Simulation summary

SrMg2Hg6 (Immm), +3.6% biaxial strain in the (001) plane
functional: PET-OMAD-S (machine-learned potential)
remark: doubtful: it relaxed to a cell whose proportions differ from the given one's by over 8%
volume per atom: 24.5 Å3/atom

γ-TeO2 (No. 19), +2% uniaxial strain along [001], other dimensions held
functional: HSE06
remark: doubtful: a control may not isolate what it is meant to, or may not be quite as described
calculated band gap E_g: 4.28 eV
lab value: unstrained TeO2 (amorphous): optical gap = 3.79 eV (UV optical absorption)

CuIn5 (Cmmm)
functional: r2SCAN
remark: doubtful: the k-mesh, or the interpolation on it, may be too coarse
electronic density of states near the Fermi level (within about 0.2 eV): 0.450 states/eV per atom

tetragonal Ta2CrAg intermetallic (No. 123)
functional: PBEsol
electronic density of states near the Fermi level (within about 0.2 eV): 0.892 states/eV per atom
Fermi velocity averaged over the Fermi surface: 2.831 10⁵ m/s

trigonal Bi1 In6 P3 Sb2 (No. 156)
functional: PBEsol
formation energy: -0.05 eV/atom

Hg2Sn2P3Sb (C2)
functional: MACE-MPA-0 (machine-learned potential)
remark: without LO-TO splitting
highest Γ-point phonon frequency: 295 cm⁻¹

hexagonal As1 Ba1 Ca1 H1 (No. 186)
functional: PBEsol+D3
volume per atom: 26.6 Å3/atom

cubic Al1 C4 Cu1 N4 (No. 215)
functional: LAK
calculated band gap E_g: 3.07 eV

VGeO4 (I-4)
functional: MACE-MPA-0 (machine-learned potential)
remark: doubtful: it relaxed to a cell whose proportions differ from the given one's by over 8%
c44: 7.34 GPa
Poisson's ratio (Voigt–Reuss–Hill average): 0.269
polycrystalline longitudinal sound velocity: 3.577 km s⁻¹
shear sound speed (polycrystalline): 2.011 km s⁻¹
Debye temperature Θ_D from the average sound velocity: 243.3 K

gamma-Ge3N4 (No. 227), -2.4% biaxial strain in the (110) plane, other dimensions held
functional: PBEsol
photon energy at which the absorption coefficient reaches 10 μm⁻¹: 4.176 eV
reflectance R at λ = 589 nm: 20.80 %
index of refraction n for 589 nm light: 2.677
optical constant k at λ = 589 nm: 0.001
index of refraction n for 193 nm light: 3.325
optical constant k at λ = 193 nm: 1.127
lab value: unstrained Ge3N4 (Fd-3m): refractive index = 2.4 (Brillouin scattering combined with laser ultrasonics)

monoclinic C12H28NiP2Se4 (No. 14)
functional: r²SCAN+rVV10
remark: doubtful
conduction-band effective mass: 2.44 m₀

AgCuSn (I4/mmm)
functional: MS-PBEl
electronic density of states near the Fermi level (within about 0.2 eV): 0.316 states/eV per atom